[WC] V₂Zn₅Pt (No. 21): density of states within about 0.2 eV of the Fermi level = 0.756 states/eV per atom, spin polarisation near the Fermi level = 50.15 %, largest spin moment on one atom = 1.719 μB
[HSE] Ca₂AuN (No. 166): volume = 20.5 Å³ per atom [measured: Ca2AuN (Cmcm): volume 19.89 Å³/atom (diffraction)]
[M05] Sr2ZnPAs (P21/m): calculated band gap = 2.13 eV
[BEEF-vdW] BaSr2Zn (I4/mmm): volume = 44.8 Å³ per atom
[r²SCAN] TiPdAu (No. 107): energy of formation = -0.64 eV per atom
[GGA-PBEsol] Mg₃BN₃ (magnesium boron nitride) (No. 123), under biaxial strain of +2% in the (001) plane (remark: doubtful: the gap is so narrow that the bands may be crossed or inverted): calculated smallest direct gap = 0.249 eV
[GGA-PBEsol] Au5Sn (R32), at 5 GPa: lowest optical phonon at the zone centre (negative if imaginary) = 46.72 cm⁻¹
[r2SCAN50] CsErS₂ (No. 166): calculated band gap = 5.40 eV
[GGA-PBEsol] LiNbO₂ (lithium niobite) (No. 160): static permittivity = 14.6
[GGA-PBEsol] Pd₅Mg (No. 65) (remark: without LO-TO splitting): top optical phonon = 272 cm⁻¹
[vdW-DF2] MgCd₂SeSTe (No. 8): volume = 31.5 Å³ per atom
[TPSSh] tetragonal lead titanium oxide, under biaxial strain of +2% in the (110) plane: calculated smallest direct gap = 3.658 eV
[AM05] Rh₃Sn (No. 194), lattice parameters set to Ni₃Sn values (remark: doubtful): density of states within about 0.2 eV of the Fermi level = 0.680 states/eV per atom
[GGA-PBEsol] Y₂Se₂Te (No. 71): hole mass (harmonic mean over directions) = 0.297 m_e, shear modulus (Hill average) = 22.54 GPa, Young's modulus (Hill average) = 57.15 GPa, Poisson's ratio (Hill average) = 0.268, longitudinal speed of sound in a polycrystal = 3.775 km/s
[MACE-MPA-0 (machine-learned potential)] Ti₄HfC₄ (No. 87) (remark: without LO-TO splitting): top optical phonon = 645 cm⁻¹
[HSE] Ca2CdAl7 (P4mm): density of states within about 0.2 eV of the Fermi level = 0.169 states/eV per atom